Calculations on Ni4SiGe3 (space group Pm) with PBE yield an a-axis lattice constant of 5.355 Å, a cell length b of 3.439 Å, a unit-cell parameter c of 5.796 Å, a density of 7.478 g cm⁻³, an average nearest-neighbor distance of 2.337 Å and an angle β between the conventional lattice vectors a and c of 90.01 degrees.
Calculations on ZnGeTe2 (space group P4/mmm) (at the lattice parameters of ZnCdTe2) with r²SCAN yield an average nearest-neighbor distance of 2.964 Å and a mean Ge-site bond distance (CN = 6) of 2.966 Å.
With PBE, we obtain for HfNbV2O8 (space group C2/m) (alternating spin-up and spin-down (110) planes) a density of 6.138 g cm⁻³ and an average nearest-neighbor distance of 1.975 Å.
Measurements on unstrained C (diamond, Fd-3m) find a band gap of 5.5 eV (300 K). Calculations on C (space group Fd-3m) (ε_[001] = +1.5%, uniaxial) with PBEsol0 yield a calculated E_gap of 6.21 eV.
Calculations on bct Sn (space group I4/mmm) (under uniaxial strain of -3.6% in the [100] direction, other dimensions fixed) with PBEsol yield a near-Fermi-level density of states (DOS, window half-width ≈ 0.2 eV) of 0.524 states/eV per atom, an average band velocity magnitude at E_F of 15.55 10⁵ m/s and a σ (uniaxial, tension positive) of -2.697 GPa.
Calculations on purple plague (AuAl2) (under uniaxial strain of +1.5% in the [001] direction, other dimensions fixed) with PBE yield a near-Fermi-level density of states (DOS, window half-width ≈ 0.2 eV) of 0.310 states/eV per atom, an average band velocity magnitude at E_F of 10.84 10⁵ m/s, a ΔE vs. the undeformed cell of 1.703 meV per atom and a σ (uniaxial, tension positive) of 1.984 GPa.
Calculations on Ag2CoSn (space group Pm) with MACE-MPA-0 (machine-learned potential) yield a bulk modulus B of 77 GPa.
Calculations on LaCoP3 (space group C2/m) with MACE-MPA-0 (machine-learned potential) (remark: without LO-TO splitting) yield a highest Γ-point phonon frequency of 460 1/cm.
With PBE, we obtain for PbHgS2 (space group R-3m) (remark: doubtful: it includes the strain energy of another functional's geometry) an enthalpy of formation of -0.22 eV/atom.
Calculations on a 2D sheet of PbO (biaxial strain ε_∥ = +0.5%) with PBE yield a lowest optical-branch frequency at the BZ center (negative for an imaginary mode) of 75.53 1/cm.
With LDA, we obtain for InAlAsSb (space group P3m1) ((10-10)-plane biaxial strain: +1.5%) (remark: without LO-TO splitting) a highest Γ-point phonon frequency of 338 1/cm.
With PBEsol, we obtain for Ba3ZrTi2O9 (space group Cmm2) ((100)-plane biaxial strain: -0.8%) an a-axis lattice constant of 5.724 Å, a cell length b of 16.96 Å, a unit-cell parameter c of 4.125 Å, a density of 6.160 g cm⁻³, an average nearest-neighbor distance of 2.105 Å and a shortest Ba nearest-neighbour distance of 2.751 Å.
With PET-OMAD-S (machine-learned potential), we obtain for Mg2CdPI2Cl (space group P4/mmm) (ε_[001] = +1%, uniaxial) a ΔE vs. the undeformed cell of 0.666 meV per atom and a σ (uniaxial, tension positive) of 0.815 GPa.
With r2SCAN+SOC, we obtain for a 2D sheet of NbWS4 an E_vac − E_F of 6.07 eV.
In the lab, BP (F-43m) shows a smallest direct gap of 4.25 eV (film, photo- and electroreflectance). With r2SCAN+rVV10, we obtain for wurtzite BP a calculated direct gap E_g,dir of 2.930 eV.
With PBEsol, we obtain for Ca6SnGeO2 (space group P4/mmm) (remark: doubtful) an arithmetic mean of the Voigt and Reuss shear moduli of 47.83 GPa, a Hill-averaged Young's modulus of 114.0 GPa, an elastic constant C11 of 128.8 GPa, an elastic constant C12 of 22.34 GPa, an elastic constant C13 of 33.07 GPa and an elastic constant C33 of 119.8 GPa.
Calculations on MgSn5O6 (space group Cm) (at 3 GPa) with r2SCAN+D3(BJ) yield an a-axis lattice constant of 10.40 Å, a cell length b of 5.317 Å, a unit-cell parameter c of 6.980 Å, a density of 6.236 g cm⁻³, an average nearest-neighbor distance of 2.098 Å and a shortest O nearest-neighbour distance of 1.983 Å.
With PBEsol, we obtain for Ti2CoAl3 (space group P4mm) (at 5 GPa) a near-Fermi-level density of states (DOS, window half-width ≈ 0.2 eV) of 0.757 states/eV per atom.
Calculations on GaAlO3 (space group Cm) (under biaxial strain of +2% in the (100) plane, other dimensions fixed) with PBE (remark: doubtful) yield a ΔE vs. the undeformed cell of 9.421 meV per atom.
With r²SCAN, we obtain for Cs2NaBiI6 (space group Fm-3m) (+0.75% biaxial strain in the (111) plane) (remark: doubtful) an effective mass of electrons of 0.35 mₑ.
With vdW-DF-cx, we obtain for RbCuTaN2 (space group P-4m2) an enthalpy of formation of -0.51 eV/atom.
With PBE, we obtain for 2H-AgGaO2 (space group P63/mmc) (-2.4% biaxial strain in the (0001) plane) (remark: doubtful) a harmonic average of the effective mass of holes over crystal directions of 1.301 mₑ.
With SCAN, we obtain for ordered Ge0.875Si0.125 (space group P3m1) (remark: doubtful: it includes the strain energy of another functional's geometry) an enthalpy of formation of 0.02 eV/atom.
With PBEsol, we obtain for Cr3Pb (space group Pm-3n) (at the lattice parameters of Cr3Ga) an average nearest-neighbor distance of 2.334 Å and a mean Pb-site bond distance (CN = 12) of 2.535 Å.
With HSE06, we obtain for a 2D sheet of Bi2Te3 an ionization potential of 5.67 eV.
Calculations on RuIrO4 (space group P-42_1m) ((110)-plane biaxial strain: +1.5%) with PBEsol yield a V/N of 10.7 Å³ per atom.
Experimentally, LaF3 (P-3c1) has a band gap of 9.7 eV. Calculations on LaF3 (space group Pm-3m) with GW (G₀W₀@PBE) (remark: doubtful) yield a calculated direct gap E_g,dir of 9.899 eV.
Measurements on AuTe2I (Pmma) find a = 12.579, b = 4.056, c = 4.741 Å (diffraction, on the paper's own axes). Calculations on AuTe2I (space group Pmma) (+1% uniaxial strain along [001]) with r²SCAN yield an a-axis lattice constant of 12.90 Å, a cell length b of 4.088 Å, a unit-cell parameter c of 4.854 Å, a density of 7.510 g cm⁻³, an average nearest-neighbor distance of 2.889 Å and a shortest Au nearest-neighbour distance of 2.714 Å.
With r²SCAN, we obtain for a 2D sheet of ordered W0.5Mo0.5O3 (biaxial strain ε_∥ = +1%) a calculated E_gap of 0.19 eV.
Calculations on Na4AgCl5 (space group Immm) with PBE yield an a-axis lattice constant of 4.027 Å, a cell length b of 5.670 Å, a unit-cell parameter c of 20.00 Å, a density of 2.743 g cm⁻³ and an average nearest-neighbor distance of 2.825 Å.
With PET-OMat-S (machine-learned potential), we obtain for Hf4CN3 (space group R-3m) (under uniaxial strain of +3% in the [0001] direction, other dimensions fixed) a ΔE vs. the undeformed cell of 13.35 meV per atom and a σ (uniaxial, tension positive) of 11.75 GPa.
Calculations on Na2Be3S4 (space group P-6m2) ((0001)-plane biaxial strain: +2.4%) with PBE+D3 yield a calculated direct gap E_g,dir of 2.540 eV.